Within TASK, RaSb$_2$O$_6$ (P$\bar{3}$1m) is found to have a m$_e$* of 0.50 m_0.
Within MVS, Ti$_4$InN$_2$S (P$\bar{6}$m2) (+2.4% biaxial strain in the (11-20) plane, other dimensions held) is found to have a calculated band gap of 0.00 eV.
Within r2SCAN, HfSeCl$_2$ (R3m) is found to have a formation energy from the elements of -1.18 eV atom⁻¹.
Ti$_5$TeS$_3$ (Cm) was studied in r2SCAN, where its formation energy from the elements equals -1.24 eV atom⁻¹.
Within r2SCAN+SOC, Li2HgBr4 (Ama2) is found to have an energy relative to the I$\bar{4}$2m ordering of 12.97 meV/atom.
CuAl$_2$PSe$_2$ (I$\bar{4}$m2) was studied in LDA, where its calculated lowest direct band-gap energy E$_{dir}$ equals 0.956 eV.
LaPO$_4$ (I4$_1$/a) was studied in MACE-MPA-0 (machine-learned potential), where its lowest zone-center optical phonon frequency (negative if imaginary) equals 97.71 cm^-1.
Within vdW-DF2, TiTa$_5$Al$_2$ (P$\bar{4}$m2) is found to have a formation energy from the elements of -0.12 eV atom⁻¹.
Within HISS, ReSnTeS2Se (Cm) is found to have a calculated band gap of 0.00 eV.
Within PBEsol, Pb$_8$S$_5$SeTe$_2$ (P2/m) (+1.5% uniaxial strain along [001]) is found to have a volume per atom of 27.9 Å3/atom.
Li$_2$PdAl (F$\bar{4}$3m) was studied in PBEsol, where its longitudinal wave velocity of the polycrystalline aggregate equals 5.188 km/s, its v$_t$ (polycrystal) equals 2.751 km/s and its θ$_D$ from elastic constants equals 382.1 K.
Nb$_6$CoRh (P$\bar{4}$m2) was studied in optPBE-vdW (remark: doubtful: it includes the strain energy of another functional's geometry), where its formation energy from the elements equals -0.15 eV atom⁻¹.
Mn$_2$Ni$_2$Au (P4/mbm) was studied in SevenNet-l3i5 (machine-learned potential) (remark: doubtful: it relaxed to a cell whose proportions differ from the given one's by over 8%; without LO-TO splitting), where its highest-frequency Γ mode without LO–TO splitting equals 222 cm^-1.
Within PBEsol, Cu2HgGeSe2Te2 (Amm2) (+1.2% uniaxial strain along [100]) is found to have a strain energy E$_s$ of 0.626 meV/atom and a tension-positive uniaxial stress of 0.661 GPa.
BeCdHgSe3 (P3m1) (+0.5% biaxial strain in the (0001) plane) was studied in MVS, where its m$_e$* equals 0.16 m_0.
Mo$_2$CoPtAl$_8$ (R3) (-3% biaxial strain in the (10-10) plane) was studied in PET-OMat-S (machine-learned potential), where its strain energy E$_s$ equals 24.71 meV/atom and its mean in-plane normal stress in the tension-positive convention equals -8.778 GPa.
Within HLE17, ilmenite NiTiO3 (R-3) (at 12 GPa) is found to have a magnetic moment per atom of 0.40 μB/atom. As measured, NiTiO3 (R-3) at ambient pressure has a saturation moment per atom of 0.446 μB (in a saturating field, 1.5 K, pulsed-field magnetisation).
Within PET-OMat-S (machine-learned potential), HfNbCoSi$_2$ (C2/m) is found to have a lowest zone-center optical phonon frequency (negative if imaginary) of 102.0 cm^-1.
Ni$_5$AuIn$_9$ (P31m) was studied in PET-OMat-S (machine-learned potential), where its bulk modulus B equals 87 GPa.
hexagonal Fe$_3$Ge (spins up-down-up-down) was studied in LDA, where its electronic DOS in a window of about ±0.4 eV centered on the Fermi energy equals 1.490 states/eV per atom, its largest atomic spin magnetic moment equals 1.649 μB and its relative energy ΔE (FM start = 0) equals 110.2 meV per Fe atom. In the lab, Fe3Ge (hexagonal kagome, Mn3Sn type, P63/mmc) shows an ordered moment of 2 μB (for Fe).
Within AM05, MgMo$_5$Te$_8$ (F$\bar{4}$3m) is found to have a formation energy from the elements of 0.14 eV atom⁻¹.
Within SevenNet-0 (machine-learned potential), UV$_2$ (Fd$\bar{3}$m) is found to have a formation energy from the elements of 0.21 eV atom⁻¹.
Within r2SCAN, MgTiTe$_2$ (P6$_3$/mmc) is found to have a bulk modulus B of 65 GPa.
Within vdW-DF-C09, Cr$_3$IrN (Pm$\bar{3}$m) (remark: doubtful: it includes the strain energy of another functional's geometry) is found to have a formation energy from the elements of -0.48 eV atom⁻¹.
MnCuCoAl (F$\bar{4}$3m) was studied in HSE12s, where its lowest zone-center optical phonon frequency (negative if imaginary) equals 169.9 cm^-1.
La$_3$Al$_{15}$Ge$_5$O$_{37}$ (Cc) was studied in r2SCAN+D3(BJ) (remark: doubtful: the cell isn't fully relaxed), where its m$_e$* equals 0.51 m_0.
AsAuF6 (Fm-3m) was studied in PBEsol, where its volume per atom equals 18.5 Å3/atom.
Within SevenNet-l3i5 (machine-learned potential), MoTi$_5$ZrN$_7$ (R3m) is found to have a lowest zone-center optical phonon frequency (negative if imaginary) of 59.67 cm^-1.
Within PBEsol, CdCrSi4O10 (P4/ncc) is found to have a m$_e$* of 0.54 m_0.
Within PBEsol, Ga$_3$Al$_3$As$_2$Sb$_4$ (P3m1) (-1.6% biaxial strain in the (10-10) plane) is found to have a strain energy E$_s$ of 5.224 meV/atom and a mean in-plane normal stress in the tension-positive convention of -1.922 GPa.
Within HSE06, PdTe$_5$ (C2/m) (-2% biaxial strain in the (001) plane) is found to have an electronic DOS in a window of about ±0.2 eV centered on the Fermi energy of 0.110 states/eV per atom.
Within HSE06, Ti$_6$Ge$_2$Si (P$\bar{6}$2m) is found to have a bulk modulus B of 149 GPa.